Measurements on BiSb3Te6 (alloy, R-3m) find a band gap of 0.17 eV (FTIR absorption edge). When BiSb3Te6 (Pm) is calculated with PBE0-1/3, the computed minimum direct energy gap is 1.252 eV.
When intermetallic YNi4Ga (Cmmm) (on the lattice of YNi4Si) is calculated with optB88-vdW, the average DOS within approximately ±0.2 eV of the Fermi level is 0.497 states/eV per atom.
When ZrRhAs (F-43m) is calculated with r2SCAN, the directionally averaged hole effective mass (harmonic mean) is 0.333 m_0.
We ran PET-OMAD-S (machine-learned potential) on intermetallic PtAgCuAl3 (Pmm2) and found that its Voigt–Reuss–Hill shear modulus is 19.66 GPa, its Young's modulus (Voigt–Reuss–Hill average) is 55.62 GPa, its Voigt-Reuss-Hill Poisson ratio ν_VRH is 0.414, its longitudinal sound speed in the polycrystalline material is 4.290 km s⁻¹, its S-wave velocity of the polycrystalline material is 1.640 km s⁻¹ and its ΘD (elastic) is 215.6 K.
When In4GaSb5 (indium gallium antimonide) (Imm2) (-1.2% biaxial strain in the (001) plane) is calculated with LDA, the strain-induced change in total energy is 2.018 meV atom⁻¹ and the mean biaxial stress (tension positive) is -0.848 GPa.
When intermetallic CuZnIn (F-43m) is calculated with SG4 (remark: without LO-TO splitting), the ω_max(Γ) is 190 1/cm.
We ran MACE-MPA-0 (machine-learned potential) on ZrAgZn2 (F-43m) and found that its Voigt–Reuss–Hill shear modulus is 32.01 GPa, its Young's modulus (Voigt–Reuss–Hill average) is 87.25 GPa, its elastic tensor component C11 is 131.3 GPa, its elastic tensor component C12 is 93.52 GPa, its elastic tensor component C44 is 45.58 GPa and its Voigt-Reuss-Hill Poisson ratio ν_VRH is 0.363.
When intermetallic Sr3CeHg4 (Im-3m) is calculated with PET-OMat-S (machine-learned potential), the average volume per atom is 31.3 Å³ per atom.